Mo [Im-3m]
functional: DFT-r2SCAN
electronic DOS in a window of about ±0.4 eV centered on the Fermi energy: 0.635 states/eV per atom

SrCuZnGe2 [I-4m2]
functional: DFT-PBEsol
electronic DOS in a window of about ±0.2 eV centered on the Fermi energy: 0.233 states/eV per atom

SiO2 [I-4], (110) surface, 12.5 Å film
functional: PBE0@PBE
computed energy gap: 6.37 eV
experimental value: bulk SiO2 (phase not stated): band gap 9.0 eV (indirect)

LiAgF2 [I-42d], Pb incorporated on the Li sublattice, 1 in 8
functional: optB88-vdW
remark: doubtful: it includes the strain energy of another functional's geometry
substitution energy E_sub: 3.26 eV

2H-ZnS, (11-20) surface, 5.7 Å film
functional: DFT-PBEsol
E_vac − E_VBM: 6.22 eV
experimental value: ZnS (phase not stated): ionisation energy 7.5 eV

MoGeSi [I4mm], (110) surface, 11.5 Å film
functional: DFT-PBEsol
surface energy σ: 2.19 J m⁻²

L12 LaPd3, neutral vacancy on the La sublattice, 32-atom cell
functional: SCAN
remark: doubtful
electronic DOS in a window of about ±0.4 eV centered on the Fermi energy: 0.425 states/eV per atom

beta-Nb2N, neutral vacancy on the N sublattice (site 1 of 2), 27-atom cell, Nb-rich
functional: DFT-PBE
remark: doubtful: it includes the strain energy of another functional's geometry
formation enthalpy: 0.41 eV

SnPtS3Se [Pm], Ga incorporated on the Sn sublattice, 1 in 4
functional: PBE+D3(BJ)
a: 5.136 Å
cell parameter along the b axis: 3.684 Å
c: 6.311 Å
⟨dNN⟩ (dopant site, 6-fold coordination): 2.506 Å
relative change in volume per atom: -4.371 %

SrC2-I, (110) surface, 8.7 Å film
functional: HSE06@PBE
computed energy gap: 3.04 eV

RuNiSi [P-62m], (10-10) surface, 17.3 Å film
functional: DFT (LDA)
WF: 5.08 eV

PdNiGeSi [Pmn2_1], As incorporated on the Si sublattice, 1 in 8
functional: DFT-PBEsol
remark: doubtful: it includes the strain energy of another functional's geometry
substitution energy E_sub: 0.75 eV

Fe2Co3Ni3 [Fmmm], Al incorporated on the Ni sublattice (next to 6 Co, 4 Fe and 2 Ni), 8.33% Al
functional: DFT-PBEsol
a: 6.970 Å
cell parameter along the b axis: 6.932 Å
c: 7.058 Å
⟨dNN⟩ (dopant site, 12-fold coordination): 2.499 Å
relative change in volume per atom: 0.684 %

alpha-SnSe [Pnma], sheet, 4 layers
functional: HSE06@PBE
conduction band minimum below the vacuum level: 3.52 eV
experimental value: SnSe (orthorhombic (GeS-type, Pnma)): electron affinity 4.03 eV ((100) face, photoemission plus optical absorption)

Ru3Ir [P-3m1], Fe substituting for Ir, 12.5% Fe
functional: DFT-r2SCAN
electronic DOS in a window of about ±0.4 eV centered on the Fermi energy: 0.819 states/eV per atom
spin polarisation of the electronic states near the Fermi level: 2.29 %
total magnetization of the cell: 3.756 Bohr magnetons
maximum local spin moment: 3.258 Bohr magnetons

cubic Laves phase ZrW2, Nb incorporated on the W sublattice, 1 in 16
functional: optB88-vdW
remark: doubtful: it includes the strain energy of another functional's geometry
substitution energy E_sub: 0.29 eV

W2MoS3Se3 [Cm]
functional: DFT-HSE06
computed energy gap: 1.41 eV

TaRu [R-3m], (11-20) surface, 4.4 Å film
functional: DFT (LDA)
remark: doubtful: it includes the strain energy of another functional's geometry
surface energy σ: 2.80 J m⁻²

Ba3SrF4Cl4 [I4mm]
functional: DFT-PBE
V/N: 23.1 Å³/atom

NaBiZrTiO6 [Cm]
functional: PBEsol+U
remark: doubtful
direction-averaged hole mass mh (harmonic mean): 1.742 m₀

Pb2Ti2P3F3 [P2/m], Si incorporated on the P sublattice (site 1 of 2), 1 in 9
functional: DFT-PBEsol
substitution energy E_sub: 1.12 eV

CdI2-type MgI2 [P-3m1], S substituting for I, 1 in 18
functional: HSEsol
computed largest energy gap near the Fermi level: 3.230 eV
computed energy gap between occupied and unoccupied states: 1.228 eV
total magnetization of the cell: 1 Bohr magnetons
maximum local spin moment: 0.447 Bohr magnetons

Ga2AlP3 [Imm2], (100) surface, 5.8 Å film
functional: HSE06@PBE
conduction band minimum below the vacuum level: 4.88 eV

thortveitite-type In2Ge2O7, Sb incorporated on the Ge sublattice, 1 in 6
functional: PBE+D3(BJ)
remark: doubtful: it includes the strain energy of another functional's geometry
substitution energy E_sub: 2.69 eV